Calculated properties

| Compound | Symmetry | Case | Method | Remark | Highest Γ-point phonon frequency [cm⁻¹] | expt. |
|---|---|---|---|---|---|---|
| stannite-type CuMn2InSe4 | I-42m | - | B3LYP | without LO-TO splitting | 207 | - |
| Ni₃VSe₄ | P4̄3m | - | HSE06 | doubtful: the run may have ended in a false, metastable or unconverged electronic or spin state; without LO-TO splitting | 370 | - |
| ZnNiZr₂ | P4/mmm | - | SevenNet-0 (machine-learned potential) | without LO-TO splitting | 178 | - |
| InKSe | Cmcm | - | PBEsol | without LO-TO splitting | 166 | - |
| RuTaC | P6̄2m | - | PBEsol | without LO-TO splitting | 509 | - |
| CuSi | Immm | at p = 10 GPa | GAM | without LO-TO splitting | 511 | - |
| PbBa₂F₆ | Immm | (010)-plane biaxial strain: +1.6%, cell clamped out of plane | optB88-vdW | without LO-TO splitting | 312 | - |
| Al₂ZnGeN₄ | I4̄2m | - | r2SCAN | without LO-TO splitting | 747 | - |
| Zn₃HgS₄ | Cm | at p = 0.5 GPa | PBEsol | without LO-TO splitting | 334 | - |
| ScSbO₄ | Cmmm | - | PET-OMAD-S (machine-learned potential) | without LO-TO splitting | 736 | - |
| Hg₂Cd₃SeTe₄ | R3m | (101̄0)-plane biaxial strain: -2.4%, cell clamped out of plane | PBEsol | without LO-TO splitting | 174 | - |
| Cd₂AsI | I4̄2d | at p = 3 GPa | HSE06 | without LO-TO splitting | 265 | - |
| Cs₅RbP₂ | P3m1 | - | PBEsol | without LO-TO splitting | 147 | - |
| Ga₂SrO₄ | Pnma | - | PBEsol | without LO-TO splitting | 612 | - |
| Y2ZnIn | Fm-3m | +1.5% biaxial strain in the (110) plane | CHGNet 0.3.0 (machine-learned potential) | without LO-TO splitting | 97 | - |
| Na2SnBr4 | Cmmm | - | MACE-MPA-0 (machine-learned potential) | without LO-TO splitting | 172 | - |
| ZrHfO₄ | Pc | (001)-plane biaxial strain: +1%, cell clamped out of plane | r2SCAN | without LO-TO splitting | 718 | - |
| Ba2SrRuS6 | R-3 | - | r2SCAN | not the ground state; doubtful; without LO-TO splitting | 378 | - |
| Li₄AgNBr₂ | R3̄m | - | HSE06 | without LO-TO splitting | 678 | - |
| SnPdY₂ | Amm2 | - | HSE06 | without LO-TO splitting | 187 | - |
| PdSrTe | F4̄3m | - | PBEsol | without LO-TO splitting | 148 | - |
| rock-salt CaO | Fm-3m | +1.6% uniaxial strain along [110], other dimensions held | LDA | without LO-TO splitting | 294 | unstrained CaO (Fm-3m): highest zone-centre phonon = 295 cm⁻¹ (infrared dielectric response) |
| TiAgCuFr₂S₄ | C222 | - | HSE06 | without LO-TO splitting | 426 | - |
| NaK₃Cs₂H₄F₂ | C2 | (001)-plane biaxial strain: +0.5% | PBEsol | without LO-TO splitting | 868 | - |
| CaAg5In | I-4m2 | - | PET-OMAD-S (machine-learned potential) | without LO-TO splitting | 212 | - |
| zinc-blende GaAs | - | sheared by +0.75% between the [110] and [001] axes | r2SCAN | without LO-TO splitting | 267 | unstrained GaAs (F-43m): highest zone-centre phonon = 269 cm⁻¹ (far-infrared ellipsometry) |
| TiMnGa | I4mm | on the lattice of VMnGa | PBEsol | without LO-TO splitting | 353 | - |
| ZrTiTe4 | P2/m | -1.2% biaxial strain in the (100) plane | HSE06+D3(BJ) | without LO-TO splitting | 290 | - |
| Al₂Ga₃AsSb₄ | Imm2 | +0.75% uniaxial deformation along [010] | PBEsol | without LO-TO splitting | 337 | - |
| PtSrTeO₆ | P312 | (0001)-plane biaxial strain: -3% | r2SCAN+D3(BJ) | without LO-TO splitting | 697 | - |
| CsBrCl₂ | P6₃/mmc | - | PBEsol | without LO-TO splitting | 303 | - |
| Hf2TiS5Se | Cm | +3% uniaxial strain along [100] | r2SCAN+D3(BJ) | without LO-TO splitting | 344 | - |